compound  space group  case  theory  remark  result  experiment
ZrMoN2  P-6  -  r2SCAN  -  formation energy per atom -1.17 eV atom⁻¹  -
tetragonal NbCo<sub>2</sub>Ni  P4/mmm  -  r2SCAN-L  -  volume 12.0 Å^3/atom  -
TaVCrRu  P4mm  -  HSEsol  without LO-TO splitting  highest Γ-point phonon frequency 373 1/cm  -
rhombohedral cesium triiodide  R-3m  -  HISS  -  volume 48.6 Å^3/atom  CsI3 (Pnma): volume 47.45 Å³/atom (diffraction)
tetragonal CaNb<sub>2</sub>Ir<sub>2</sub>  I4/mmm  -  MACE-MPA-0 (machine-learned potential)  -  minimum optical phonon frequency ω<sub>min</sub> at the Γ point (imaginary modes negative) 100.6 1/cm  -
rhombohedral Na<sub>2</sub>TiTeO<sub>6</sub>  R-3  -  PBEsol  -  minimum optical phonon frequency ω<sub>min</sub> at the Γ point (imaginary modes negative) 74.41 1/cm; mean high-frequency relative permittivity 5.215; static refractive index n(0) averaged over directions 2.284; Δn (n<sub>e</sub> − n<sub>o</sub>) 0.018  -
Cs3Cu3As2  R-3m  -  DSH  -  computed bandgap energy 2.60 eV  -
monoclinic ordered Al<sub>0.5</sub>Ga<sub>0.5</sub>O  Cc  -  vdW-DF2  -  volume 16.2 Å^3/atom  -
tetragonal Ba<sub>2</sub>SeH<sub>2</sub>  I4/mmm  -  PET-OMAD-S (machine-learned potential)  without LO-TO splitting  highest Γ-point phonon frequency 837 1/cm  -
cubic ordered Ba<sub>0.25</sub>Sr<sub>0.75</sub>Mg  Im-3m  -  PET-OMAD-S (machine-learned potential)  -  formation energy per atom -0.05 eV atom⁻¹  -
monoclinic Sr<sub>4</sub>GeTeI<sub>2</sub>  P2/m  uniaxial [100] strain of -3%  PET-OMAD-S (machine-learned potential)  -  volume 36.6 Å^3/atom  -
trigonal Pd<sub>9</sub>InSb<sub>2</sub>  P-3m1  -  SOGGA11  -  volume 16.6 Å^3/atom  -